Q: What does r²SCAN+rVV10 give for the (001) surface of ZnWO4 (P21/c) (7.7 Å film)?
A: The surface energy γ is 1.22 J/m^2.

Q: What does r2SCAN give for a (001) slab of YGe (I41/amd, no. 141) (10.6 Å thick film)?
A: The surface energy γ is 0.98 J/m^2.

Q: What does rev-vdW-DF2 give for SnGe7Se8 (Cm, no. 8)?
A: The enthalpy of formation is -0.28 eV/atom.

Experimentally, LiC2HO2 (P-1) has a volume of 9.79 Å³/atom (120 K, diffraction).
Task: estimate the HSE06 result for LiC2HO2 (P-1, no. 2).
Answer: average volume per atom 10.0 Å³/atom

Q: What does r2SCAN give for neutral Va_Ru in Ta2NbRu (Fm-3m, no. 225) (32-atom host supercell)?
A: The electronic density of states near the Fermi level (within about 0.4 eV) is 0.772 states/eV per atom.

Task: estimate the PET-OMat-S (machine-learned potential) result for Ba2SiTe4 (P21/m, no. 11).
Answer: average volume per atom 39.0 Å³/atom

Task: estimate the r2SCAN result for a (11-20) slab of SnHgS2 (P-3m1, no. 164) (7.3 Å thick film).
Answer: surface energy γ 0.30 J/m^2

Q: What does HSE06 give for I_Se in Ba2Zn2O2SeTe (P3m1, no. 156) (1/4 substitution) (remark: doubtful: it includes the strain energy of another functional's geometry)?
A: The substitution energy E_sub is 1.83 eV.

Q: What does PBEsol+DMFT give for a (100) slab of Ti2Ag3 (P4/nmm, no. 129) (6.7 Å thick film)?
A: The long-time d-shell moment in the paramagnet (maximum over sites) is 1.528 Bohr magnetons and the largest instantaneous d-electron local moment is 2.122 Bohr magnetons.

Task: estimate the HSE06 result for a (010) slab of CuBiS2 (Fdd2, no. 43) (9.7 Å thick film) (remark: doubtful: the cells may differ in a second way, such as a distortion that only some of them made, so their differences needn't come from the stated change).
Answer: electron affinity (EA) 3.53 eV

Q: What does PBEsol give for K3Rb2AuO2Te (P-4m2)?
A: The ⟨ε∞⟩ is 3.437 and the directionally averaged long-wavelength refractive index is 1.854.

Task: estimate the MACE-MPA-0 (machine-learned potential) result for the (110) surface of HfRhCuAl (F-43m) (4.4 Å film).
Answer: surface energy γ 1.48 J/m^2

Q: What does PBEsol give for a neutral F vacancy (3-fold site) in CsRbHgF6 (P3m1) (27-atom cell) (remark: doubtful: the cells may differ in a second way, such as a distortion that only some of them made, so their differences needn't come from the stated change)?
A: The electronic density of states near the Fermi level (within about 0.4 eV) is 0.579 states/eV per atom.

Task: estimate the HSE06 result for Se_O (3-fold site) in RbH3O2 (Cc, no. 9) (1/12 substitution).
Answer: lattice parameter a 4.430 Å, lattice parameter b 12.09 Å, unit-cell parameter c 6.003 Å, avg. dopant–NN distance 2.232 Å and relative change in volume per atom 12.62 %

Task: estimate the HISS result for the (100) surface of ScCuSSe (C2/m) (12.4 Å film).
Answer: electron affinity (EA) 3.42 eV

Task: estimate the r2SCAN result for Mn5ZnGa2 (I4/mmm, no. 139) (remark: doubtful).
Answer: elastic constant C44 82.83 GPa, νH 0.234, longitudinal wave speed cL in a polycrystal 4.810 km s⁻¹, speed of sound (shear waves, polycrystal) 2.836 km s⁻¹ and Debye characteristic temperature from elastic data 386.7 K